Q: What does SevenNet-0 (machine-learned potential) give for Co2AgCu in R3m, #160 ((0001) biaxial strain, ε = -1%)?
A: The atomic volume is 12.8 Å³ per atom.

Task: estimate the DFT-PBE result for Cu3BiP2Cl2 in Fmm2, #42.
Answer: volumetric mass density 5.280 g cm⁻³, ⟨dNN⟩ 2.340 angstrom, unit cell dimension a 6.340 angstrom, unit cell dimension b 8.575 angstrom, lattice parameter c 12.32 angstrom and mean distance d_avg of the 2 nearest atoms from the Bi site 2.814 angstrom

Task: estimate the rigid-ion Morse (force field) result for tetragonal perovskite SrZrO3.
Answer: ΔE (vs. Pm-3m phase) -15.24 meV per atom

Task: estimate the rev-vdW-DF2 result for ZnCdSnO3 in P4mm, #99.
Answer: atomic volume 16.0 Å³ per atom

Q: What does PBE+D3 give for ZnGeN2 in R3m (at 10 GPa)?
A: The atomic volume is 11.2 Å³ per atom.
As measured, ZnGeN2 (Pna21) at ambient pressure has a volume of 11.40 Å³/atom (diffraction).

Q: What does DFT-PBEsol give for CuIr in P4/mmm, #123?
A: The atomic volume is 12.9 Å³ per atom.

Task: estimate the DFT (r2SCAN) result for InGaAsSb in P3m1, #156 ((0001) biaxial strain, ε = -0.5%).
Answer: calculated electronic band gap 0.00 eV

Task: estimate the DFT (LDA) result for Bi3TeSe2 in P-3m1, #164 (remark: doubtful: it includes the strain energy of another functional's geometry).
Answer: formation enthalpy -0.22 eV/atom